{"compound": "SrLiCuO2", "space_group": "Imma", "system": "1 + 1 superlattice", "method": "optB88-vdW", "effective mass of electrons [m_e]": 0.88}
{"compound": "CsRb2Au3As2", "space_group": "R-3m", "method": "r²SCAN", "remark": "doubtful", "effective mass of electrons [m_e]": 0.35}
{"compound": "PbCdSTe", "space_group": "R3m", "method": "r²SCAN", "effective mass of electrons [m_e]": 0.17}
{"compound": "ordered Mg0.5Cd0.5Se", "space_group": "I-42d", "method": "BLYP", "effective mass of electrons [m_e]": 0.15}
{"compound": "MgAlGaSe4", "space_group": "P222", "system": "3 + 3 superlattice", "method": "GGA-PBEsol", "effective mass of electrons [m_e]": 0.19}
{"compound": "Sr2Sb2O4BrCl", "space_group": "P-1", "system": "2 + 2 superlattice", "method": "r²SCAN", "remark": "doubtful", "effective mass of electrons [m_e]": 1.01}
{"compound": "Cu2InAlS2TeSe", "space_group": "P1", "system": "3 + 3 superlattice", "method": "GGA-PBEsol", "effective mass of electrons [m_e]": 0.10}
{"compound": "Cd4MgHgSe4Te2", "space_group": "Pmn2_1", "system": "2 + 2 superlattice", "method": "GGA-PBEsol", "effective mass of electrons [m_e]": 0.05}
{"compound": "NiPtO4", "space_group": "P-3m1", "system": "2 + 2 superlattice", "method": "EV93", "effective mass of electrons [m_e]": 1.47}
{"compound": "ZrTiCl4Br4", "space_group": "P-1", "system": "2 + 2 superlattice", "method": "r²SCAN+D3(BJ)", "remark": "doubtful", "effective mass of electrons [m_e]": 9.16}
{"compound": "Rb2Zn2AsP", "space_group": "P-3m1", "system": "2 + 2 superlattice", "method": "HSE", "effective mass of electrons [m_e]": 0.13}
{"compound": "ZnCd5SeSTe4", "space_group": "P3m1", "system": "1 + 1 superlattice", "method": "SCAN+rVV10", "effective mass of electrons [m_e]": 0.09}
{"compound": "ordered In0.5Ga0.5P", "space_group": "Cmmm", "system": "3 + 3 superlattice", "method": "mBJ", "remark": "doubtful", "effective mass of electrons [m_e]": 0.37, "expt.": "In0.5Ga0.5P (alloy, F-43m): electron mass = 0.092 m_e (film, optically detected cyclotron resonance)"}
{"compound": "MgZn3Hg2S2Se4", "space_group": "Cm", "method": "r²SCAN", "effective mass of electrons [m_e]": 0.12}
{"compound": "GdVO4", "space_group": "I41/amd", "method": "optB88-vdW+U+SOC", "effective mass of electrons [m_e]": 1.17}
{"compound": "LaYAl2O6", "space_group": "P4/mmm", "system": "1 + 1 superlattice", "method": "HSE", "effective mass of electrons [m_e]": 0.46}
{"compound": "BaLiCuO2", "space_group": "Imma", "system": "1 + 1 superlattice", "method": "r²SCAN", "effective mass of electrons [m_e]": 0.51}
{"compound": "Mo3WTe4Se4", "space_group": "Pm", "method": "r²SCAN+D3(BJ)", "effective mass of electrons [m_e]": 0.51}
{"compound": "Rb2Pt3Se2S2", "space_group": "Cmmm", "system": "2 + 2 superlattice", "method": "MS2", "effective mass of electrons [m_e]": 0.83}
{"compound": "La2AgAuO4", "space_group": "P-1", "system": "1 + 1 superlattice", "method": "PBEsol+D3(BJ)", "effective mass of electrons [m_e]": 0.62}
{"compound": "scheelite-type barium molybdate", "method": "BLYP+U", "remark": "doubtful", "effective mass of electrons [m_e]": 2.69}
{"compound": "CsAuSeS", "space_group": "Pmc2_1", "system": "2 + 2 superlattice", "method": "MS1", "effective mass of electrons [m_e]": 0.61}
{"compound": "zinc gallium selenide (ZnGa2Se4)", "space_group": "P-42m", "method": "GGA-PBEsol", "effective mass of electrons [m_e]": 0.13}
{"compound": "SnSeS", "space_group": "P3m1", "system": "4 + 4 superlattice", "method": "MVS", "effective mass of electrons [m_e]": 0.40}
{"compound": "SiGeS4", "space_group": "P-3m1", "system": "1 + 1 superlattice", "method": "rVV10", "effective mass of electrons [m_e]": 0.43}
{"compound": "Al2SbAs", "space_group": "Cmmm", "system": "1 + 1 superlattice", "method": "r²SCAN", "remark": "doubtful", "effective mass of electrons [m_e]": 0.21}
{"compound": "CuAgP2N4", "space_group": "I-4", "system": "1 + 1 superlattice", "method": "GGA-PBEsol", "effective mass of electrons [m_e]": 0.43}
{"compound": "KNaYb2Se4", "space_group": "P-3m1", "system": "2 + 2 superlattice", "method": "HSE", "effective mass of electrons [m_e]": 0.50}
{"compound": "Sc2SeSF2", "space_group": "P4mm", "system": "1 + 1 superlattice", "method": "HISS+SOC", "effective mass of electrons [m_e]": 0.42}
{"compound": "SrCaAg2P2", "space_group": "P-3m1", "method": "TASK", "remark": "doubtful", "effective mass of electrons [m_e]": 0.40}
{"compound": "MgSiN2", "space_group": "Cm", "method": "AK13", "effective mass of electrons [m_e]": 0.64}
{"compound": "HgGeS", "space_group": "Pmmn", "method": "r²SCAN", "remark": "doubtful: it relaxed to a cell whose proportions differ from the given one's by over 8%", "effective mass of electrons [m_e]": 0.28}